Simulation summary

According to DFT-LDA, Sr2ClF3 (No. 224) has a formation energy per atom of -3.62 eV/atom.
In the lab, unstrained SiC (F-43m) shows a volume of 10.35 Å³/atom (diffraction). According to revPBE+D3(BJ), 3C-SiC (+2% [110] uniaxial strain) has a mean atomic volume of 10.3 Å3/atom.
According to PET-OMat-S (machine-learned potential), TaVN2 (No. 25) has a formation energy per atom of -1.17 eV/atom.
At the DFT (PBEsol) level, GeSi3 (P3m1) (-1.6% biaxial strain in the (0001) plane) (remark: doubtful: the gap is so narrow that the bands may be inverted) shows a reciprocal of the direction-averaged inverse hole effective mass of 0.212 m_0.